Calculated properties

Calculations on Cs₃LuBr₆ (space group Fm3̄m, No. 225) with r2SCAN yield a volume per atom of 45.6 Å³/atom.

Calculations on FePt₂Pd (space group P4/mmm, No. 123) with PET-OMat-S (machine-learned potential) (remark: not the ground state; without LO-TO splitting) yield an ω_max(Γ) of 204 1/cm.

Calculations on manganese orthostannate (Mn₂SnO₄) (space group Imma, No. 74) with r2SCAN yield a largest local magnetic moment (spin contribution) of 4.510 μB.

With PBEsol, we obtain for ZrNbSi₂ (space group Pm, No. 6) a ρ of 6.171 g/cm^3, a ⟨dNN⟩ of 2.536 angstrom, a lattice parameter a of 5.153 angstrom, a b-axis length of 3.740 angstrom, a unit-cell parameter c of 13.42 angstrom and a cell angle beta (conventional cell) of 90.70 deg.

Calculations on ScInN₂ (space group P4/mmm, No. 123) (-0.5% uniaxial strain parallel to [100]) with HSE06 yield a computed direct band gap of 2.082 eV.

Calculations on a 2D form of tungsten diselenide (WSe₂) (in-plane strain: +0.5%, biaxial) with PBEsol yield a CBM effective mass of 0.33 m₀.

Calculations on InGaAl₂P₄ (space group P3m1, No. 156) (P3m1 ordering, 20% unlike pairs) with MACE-MPA-0 (machine-learned potential) yield an energy measured from that of the P3m1 ordering with an unlike-pair fraction of 40% of 4.167 meV/atom.

With LDA (VWN), we obtain for disilicon dinitride oxide (Si₂N₂O) (space group Cmc2₁, No. 36) a computed band gap Eg of 4.75 eV.

With PBEsol, we obtain for HfNiSi (space group F-43m) (at 16 GPa) a volume per atom of 14.5 Å³/atom.

Experimentally, TaRh3 (Pm-3m) has a = 3.86 Å (diffraction). With PBEsol, we obtain for L12 TaRh₃ (space group Pm3̄m, No. 221) a lattice parameter a of 3.846 angstrom, a ρ of 14.29 g/cm^3 and a ⟨dNN⟩ of 2.720 angstrom.

With PET-OMat-S (machine-learned potential), we obtain for Ca₄Sc₂Mn₂O₁₁ (space group P4/mmm, No. 123) (remark: not the ground state) a B0 of 133 GPa.

Calculations on gamma-HMnO2 (space group P21/c) with PBEsol (remark: not the ground state) yield a largest local magnetic moment (spin contribution) of 3.672 μB.

Calculations on Ag₃Ni₃Sn₂ (space group R3m, No. 160) with PW91 yield a DOS within ~0.2 eV of EF of 0.587 states/eV per atom.

Calculations on BaCdPF (space group P4/nmm, No. 129) with PBE (remark: doubtful) yield an ε(0) of 20.4.

Experiment gives Si (Fd-3m) a volume of 20.02 Å³/atom (diffraction). Calculations on diamond cubic silicon (space group Fd3̄m, No. 227) with PBE yield a volume per atom of 20.4 Å³/atom.

With PET-OMat-S (machine-learned potential), we obtain for MgNi₄S₆ (space group R3̄, No. 148) (remark: without LO-TO splitting) an ω_max(Γ) of 380 1/cm.

Calculations on Ca₂TaSnO₆ (space group P4/mmm, No. 123) with LDA yield a volume per atom of 12.7 Å³/atom.

Calculations on Al2AsSb (space group R3m) with PBEsol+D3(BJ) yield a CBM effective mass of 0.11 m₀.

Calculations on SnGe₄Te₅ (space group Cm, No. 8) (ε_biax = -1.2% in the (001) plane) with r2SCAN yield a maximum first-shell Te–neighbour separation r_max of 3.404 angstrom and an out-of-plane strain ε⊥ for the (001) orientation of 1.522 %.

With PBEsol, we obtain for ZrTi₃Si₃Ge (space group Pm, No. 6) (ε_biax = -3% in the (001) plane) a DOS within ~0.2 eV of EF of 0.378 states/eV per atom and a mean in-plane stress σ∥ (positive = tensile) of -8.509 GPa.

With PBEsol, we obtain for LiFeF₃ (space group Cmc2₁, No. 36) a largest local magnetic moment (spin contribution) of 3.499 μB.

With revPBE, we obtain for CaMg₄Zr (space group P6̄m2, No. 187) a volume per atom of 25.6 Å³/atom.

Calculations on Sc₄Al₃N₇ (space group R3̄m, No. 166) (R3̄m ordering, 43% unlike pairs) with SCAN (remark: doubtful: it includes the strain energy of another functional's geometry) yield an energy measured from that of the R3̄m ordering with an unlike-pair fraction of 29% of -3.514 meV/atom.

Calculations on MgTaNbO₆ (space group P4̄2₁m, No. 113) (-2.4% uniaxial strain parallel to [001]) with r2SCAN yield an E_strain of 7.150 meV/atom and a uniaxial stress (tension positive) of -8.496 GPa.